Computed values

CaLaAl4 (F-43m) was studied in PBEsol+D3(BJ), where its D(E) averaged from about 0.2 eV below to about 0.2 eV above EF equals 0.658 states/eV per atom.

Within r2SCAN, Pt₂Si (No. 194) is found to have a D(E) averaged from about 0.2 eV below to about 0.2 eV above EF of 0.355 states/eV per atom.

Ta3Ru2CN4 (P3m1) was studied in r2SCAN, where its D(E) averaged from about 0.2 eV below to about 0.2 eV above EF equals 0.664 states/eV per atom.

Ti2Al2WRu3 (P4mm) was studied in rev-vdW-DF2, where its D(E) averaged from about 0.2 eV below to about 0.2 eV above EF equals 0.677 states/eV per atom.

Within HISS, BaNi2Si (P63/mmc) is found to have a D(E) averaged from about 0.2 eV below to about 0.2 eV above EF of 0.566 states/eV per atom.

Mn₇Ni (No. 47) ((001) plane strained biaxially by +1.5%) was studied in r2SCAN (remark: doubtful), where its D(E) averaged from about 0.2 eV below to about 0.2 eV above EF equals 0.939 states/eV per atom, its spin polarisation in the vicinity of the Fermi level equals -8.40 % and its max. atomic spin moment ms equals 2.855 Bohr magnetons.

Within r2SCAN, PtCo3Al4 (P4/mmm) is found to have a D(E) averaged from about 0.2 eV below to about 0.2 eV above EF of 0.290 states/eV per atom.

β-Cr₂N (-1.6% [0001] uniaxial strain) was studied in revTPSS, where its D(E) averaged from about 0.2 eV below to about 0.2 eV above EF equals 1.008 states/eV per atom.

Al₄MnPd₅ (No. 123) was studied in PBEsol+SOC (remark: not the ground state; doubtful), where its D(E) averaged from about 0.2 eV below to about 0.2 eV above EF equals 0.417 states/eV per atom.

WHf₂SSe₅ (No. 8) was studied in r2SCAN, where its D(E) averaged from about 0.2 eV below to about 0.2 eV above EF equals 0.462 states/eV per atom.

Ta₆FeAlGa (No. 174) was studied in PBEsol, where its D(E) averaged from about 0.2 eV below to about 0.2 eV above EF equals 0.608 states/eV per atom.

Zr4IrRhCo2 (Amm2) was studied in HSE06, where its D(E) averaged from about 0.2 eV below to about 0.2 eV above EF equals 0.332 states/eV per atom.

Within LAK, NiZn2Al (P63/mmc) is found to have a D(E) averaged from about 0.2 eV below to about 0.2 eV above EF of 0.241 states/eV per atom.

Zr2C (P-3m1) (on the lattice of Ti2C) was studied in HSEsol, where its D(E) averaged from about 0.2 eV below to about 0.2 eV above EF equals 0.488 states/eV per atom and its mean magnitude of the group velocity on the Fermi surface equals 4.345 10⁵ m/s.

TaNbPd4 (Cmmm) was studied in HSE06, where its D(E) averaged from about 0.2 eV below to about 0.2 eV above EF equals 0.348 states/eV per atom.

Within r2SCAN, CoNi3Al4 (Pmmm) is found to have a D(E) averaged from about 0.2 eV below to about 0.2 eV above EF of 0.456 states/eV per atom.

IrAu7 (Fm-3m) was studied in WC, where its D(E) averaged from about 0.2 eV below to about 0.2 eV above EF equals 0.568 states/eV per atom.

Within PBEsol+SOC, SnPo (No. 216) is found to have a D(E) averaged from about 0.2 eV below to about 0.2 eV above EF of 0.385 states/eV per atom and a mean magnitude of the group velocity on the Fermi surface of 5.346 10⁵ m/s.

Mn₂Ti₂CSi₂ (No. 139) (constrained to the Mn₂Zr₂CSi₂ lattice) was studied in LDA, where its D(E) averaged from about 0.2 eV below to about 0.2 eV above EF equals 0.834 states/eV per atom, its spin polarisation in the vicinity of the Fermi level equals -8.39 % and its max. atomic spin moment ms equals 1.014 Bohr magnetons.

Sr₂Ti₂Sb₂OF₂ (No. 139) (+2% biaxial strain parallel to (001), zero out-of-plane strain) was studied in optB88-vdW, where its D(E) averaged from about 0.2 eV below to about 0.2 eV above EF equals 0.454 states/eV per atom, its strain-induced change in total energy equals 9.895 meV/atom and its mean in-plane stress σ∥ (positive = tensile) equals 3.733 GPa.

Within rMS-RPBEl, TiVS₂Se₂ (No. 164) is found to have a D(E) averaged from about 0.2 eV below to about 0.2 eV above EF of 0.373 states/eV per atom, a spin polarisation in the vicinity of the Fermi level of 53.42 % and a max. atomic spin moment ms of 1.310 Bohr magnetons.

CoPt (No. 164) (+1% biaxial strain parallel to (0001), zero out-of-plane strain) was studied in PBEsol, where its D(E) averaged from about 0.2 eV below to about 0.2 eV above EF equals 0.742 states/eV per atom, its mean magnitude of the group velocity on the Fermi surface equals 4.706 10⁵ m/s, its spin polarisation in the vicinity of the Fermi level equals -46.05 %, its max. atomic spin moment ms equals 1.857 Bohr magnetons, its orbital magnetic moment μL of the most magnetic species equals 0.084 Bohr magnetons and its strain-induced change in total energy equals 5.003 meV/atom. When CoPt (P4/mmm) is measured, the ordered moment is 1.7 μB (for Co, on a powder).

Within HSE06, ZrNb5C4 (P3m1) is found to have a D(E) averaged from about 0.2 eV below to about 0.2 eV above EF of 0.416 states/eV per atom.

CuIn₄Sb₄S (No. 160) was studied in PBEsol, where its D(E) averaged from about 0.2 eV below to about 0.2 eV above EF equals 0.491 states/eV per atom.

Sr₂AuAl (No. 160) (constrained to the Sr₂RhAl lattice) was studied in PBEsol, where its D(E) averaged from about 0.2 eV below to about 0.2 eV above EF equals 1.050 states/eV per atom and its mean magnitude of the group velocity on the Fermi surface equals 3.215 10⁵ m/s.

ZnAuSb (No. 186) (+3% biaxial strain parallel to (0001), zero out-of-plane strain) was studied in HSE06, where its D(E) averaged from about 0.2 eV below to about 0.2 eV above EF equals 0.243 states/eV per atom.

Ta₂Ru₄CoNi (No. 123) (-2% [001] uniaxial strain) was studied in mBEEF, where its D(E) averaged from about 0.2 eV below to about 0.2 eV above EF equals 0.904 states/eV per atom and its σ_uniaxial (tensile > 0) equals -3.583 GPa.

UCoP₂ (No. 129) (+1% [001] uniaxial strain) was studied in PBEsol, where its D(E) averaged from about 0.2 eV below to about 0.2 eV above EF equals 1.629 states/eV per atom, its spin polarisation in the vicinity of the Fermi level equals 49.90 %, its max. atomic spin moment ms equals 1.258 Bohr magnetons, its strain-induced change in total energy equals 0.444 meV/atom and its σ_uniaxial (tensile > 0) equals 0.889 GPa.

Ru₉Pt (No. 187) (at p = 5 GPa) was studied in LAK, where its D(E) averaged from about 0.2 eV below to about 0.2 eV above EF equals 0.833 states/eV per atom.

Within r²SCAN+rVV10, InPbSb (P63mc) is found to have a D(E) averaged from about 0.2 eV below to about 0.2 eV above EF of 0.357 states/eV per atom.

Cu2Te2Se (C2/m) was studied in r2SCAN, where its D(E) averaged from about 0.2 eV below to about 0.2 eV above EF equals 0.529 states/eV per atom.

Mg₂PtPd₃ (No. 65) ((001) plane strained biaxially by +2.25%) was studied in r²SCAN+SOC, where its D(E) averaged from about 0.2 eV below to about 0.2 eV above EF equals 0.404 states/eV per atom, its strain-induced change in total energy equals 4.585 meV/atom and its mean in-plane stress σ∥ (positive = tensile) equals 1.975 GPa.